DFT results

crystal; symmetry; case; expt.; theory; V/N [Å^3/atom]
PbS2; P42/mnm; -; -; DFT-LDA; 25.5
InAu3; Pm-3m, No. 221; -; InAu3 (Pmmn): volume = 17.98 Å³/atom (diffraction); sX-LDA; 18.2
Na2K2SiO4; C2/m, No. 12; -; -; GGA-PBEsol; 13.6
CuAuCsTe2; Cmme, No. 67; -; -; MACE-MPA-0 (machine-learned potential); 35.2
CdZnPb2Sb4; I-4; -; -; HSE06 hybrid DFT; 34.8
SnBr2; C2/m; at 4 GPa; -; r2SCAN+rVV10; 27.5
In5P4Sb; Cm; +1% uniaxial strain along [100]; -; HSE06 hybrid DFT; 27.5
InScN2; C2/m, No. 12; -; -; mBEEF; 12.1
chalcopyrite zinc tin nitride; -; -; -; GGA-PBEsol; 13.4
Ni3Mo4; P6/mmm, No. 191; -; -; EAM (force field); 14.2
half-Heusler SnAuMg; -; -; volume = 21.95 Å³/atom (diffraction); HSE06 hybrid DFT; 22.3
Sr2BaPbTe4; P2/m; -; -; PET-OMAD-S (machine-learned potential); 37.1
AlAg2Ca2; Immm, No. 71; -; -; HISS; 24.7
NbTa3; Cmcm, No. 63; -; -; r2SCAN+D3(BJ)-ATM+SOC; 17.9
Ni2Gd2GeSi; P-6m2, No. 187; -; -; PBEsol+U; 18.2
LaPtAu2; I4/mmm; -; -; r2SCAN meta-GGA; 20.8
InHf; P4/nmm, No. 129; -; -; r2SCAN meta-GGA; 22.6
TaIrAl; I4mm; -; -; rev-vdW-DF2; 15.3
PdNb2Si2; Immm, No. 71; +1.5% uniaxial strain along [100]; -; HSE06 hybrid DFT; 15.2
Sr2MgAlIn2; Cm; -; -; HSE06 hybrid DFT; 29.0
Rh6LiSi4; P-6m2, No. 187; -; -; BLYP; 14.9
Zn3InAu2; P-4m2, No. 115; -; -; optB88-vdW; 20.3
Al (aluminum); -; -; volume = 16.41 Å³/atom (diffraction); WC; 16.1
TiZrN2; R-3m, No. 166; -; -; r2SCAN meta-GGA; 10.8